Within MACE-MPA-0 (machine-learned potential), InCuSnBi in #156 is found to have a heat of formation of 0.06 eV/atom. Be2C in #225 was studied in DFT-r2SCAN, where its electron effective mass m* equals 0.29 m_e. HfNbAlC in P3m1 was studied in DFT-PBEsol, where its volume equals 15.2 A^3/atom. Within EAM (force field), AlAg3 in #221 is found to have a volume of 16.9 A^3/atom. Within DFT-PBE, LiAu2 in #164 is found to have a softest optical mode frequency at q = 0 (negative if unstable) of 34.78 1/cm. tetragonal SrC2 in I4/mmm (+3% uniaxial strain along [110], other dimensions held) was studied in DFT-PBE, where its softest optical mode frequency at q = 0 (negative if unstable) equals 140.5 1/cm. CdF2 in #136 was studied in DFT-PBE, where its electron effective mass m* equals 0.42 m_e. When CdF2 (Fm-3m) is measured, the electron mass is 0.4 m_e. Within DFT (LDA), Pb2BiPO6 in #123 (fixed Pb2BiVO6 cell) is found to have a DOS at EF of 0.187 states/eV per atom. Within DFT-PBE, Cd4S3Te in Amm2 (+2% biaxial strain in the (010) plane) is found to have a volume of 29.1 A^3/atom. IrNiSi2 in #26 was studied in DFT (LDA), where its mean density of states in a window of roughly ±0.2 eV centred on EF equals 0.341 states/eV per atom. Sr2ZnMoO6 in #225 was studied in LDA+U, where its calculated band gap Eg equals 2.46 eV. Experiment gives Sr2ZnMoO6 (I4/m) a band gap of 2.7 eV (powder, diffuse reflectance). Cs2Se in P63/mmc (at 0.5 GPa) was studied in rVV10 (remark: doubtful), where its directionally averaged hole effective mass (harmonic mean) equals 0.817 m_e. Within DFT-r2SCAN, InLaNb2O7 in #119 is found to have a directionally averaged hole effective mass (harmonic mean) of 1.618 m_e. ordered Si0.5Sn0.5 in #51 (under uniaxial strain of -1% in the [010] direction) was studied in DFT (LDA), where its unit cell dimension a equals 4.149 Å, its lattice constant b equals 4.179 Å, its unit cell dimension c equals 6.005 Å, its crystal density equals 4.683 g/cc, its average distance from each atom to its closest neighbor equals 2.492 Å and its distance from silicon to the closest atom in its first coordination shell equals 2.417 Å. Within MACE-MPA-0+D3(BJ) (machine-learned potential), TaNb2P3 in #8 (under uniaxial strain of -1.5% in the [010] direction) is found to have an energy relative to the unstrained structure of 3.585 meV per atom and a σ (uniaxial, tension positive) of -5.106 GPa. Sr2RuSnO6 in #87 (-0.8% biaxial strain parallel to (001)) was studied in MACE-MPA-0 (machine-learned potential), where its energy relative to the unstrained structure equals 1.194 meV per atom and its ⟨σ∥⟩ (tension positive) equals -1.840 GPa. Within SevenNet-0 (machine-learned potential), Pt2Ni2SiGe3 in #6 is found to have a heat of formation of -0.44 eV/atom. ordered Zr0.4Ti0.6N in #71 was studied in PET-OMat-S (machine-learned potential), where its heat of formation equals -1.75 eV/atom. pyrite-type RuTe2 (+2% biaxial strain parallel to (001)) was studied in DFT-PBE, where its energy relative to the unstrained structure equals 14.56 meV per atom and its ⟨σ∥⟩ (tension positive) equals 4.966 GPa. YGa5Al2O12 in #146 was studied in MACE-MPA-0 (machine-learned potential), where its GH equals 81.24 GPa, its Young's modulus E in the Hill approximation equals 213.2 GPa, its C11 equals 328.9 GPa, its C12 equals 163.6 GPa, its C13 equals 108.1 GPa and its C33 equals 299.5 GPa. Within DFT (LDA), NaFeAsO4 in #62 (remark: not the ground state) is found to have a net magnetization of 0.57 μ_B/atom. MnCl2 in #164 was studied in HSEsol (remark: not the ground state), where its maximum local spin moment equals 4.512 μ_B. Within DFT (LDA), BaSb2 in #11 is found to have a mean density of states in a window of roughly ±0.2 eV centred on EF of 0.226 states/eV per atom. Within PBE+D3, sinoite (Si2N2O) (+3% biaxial strain parallel to (100)) is found to have a directionally averaged hole effective mass (harmonic mean) of 2.346 m_e. Nb2Zr2N3 in I4/mmm (+1.2% uniaxial strain along [110]) was studied in PET-OMat-S (machine-learned potential), where its energy relative to the unstrained structure equals 1.569 meV per atom and its σ (uniaxial, tension positive) equals 3.080 GPa. Within DFT-PBE, LaLuAl2O6 in #121 is found to have a heat of formation of -3.28 eV/atom. GeSi2 in #164 (+1% biaxial strain parallel to (0001)) was studied in Tersoff (force field), where its volume equals 21.2 A^3/atom. Within DFT-PBE, HfMoN2 in #164 (+1.5% biaxial strain parallel to (0001)) is found to have an energy relative to the unstrained structure of 7.262 meV per atom and a ⟨σ∥⟩ (tension positive) of 7.227 GPa. Within DFT-PBEsol, SnPdTe2S2 in #10 is found to have a volume of 23.3 A^3/atom. Hf2TiMoO8 in #10 was studied in DFT-PBE, where its maximum local spin moment equals 1.686 μ_B. Within DFT (LDA), InBN2 in #31 is found to have a directionally averaged hole effective mass (harmonic mean) of 0.735 m_e. SiWO5 in #6 was studied in PET-OMat-S (machine-learned potential), where its softest optical mode frequency at q = 0 (negative if unstable) equals 131.2 1/cm.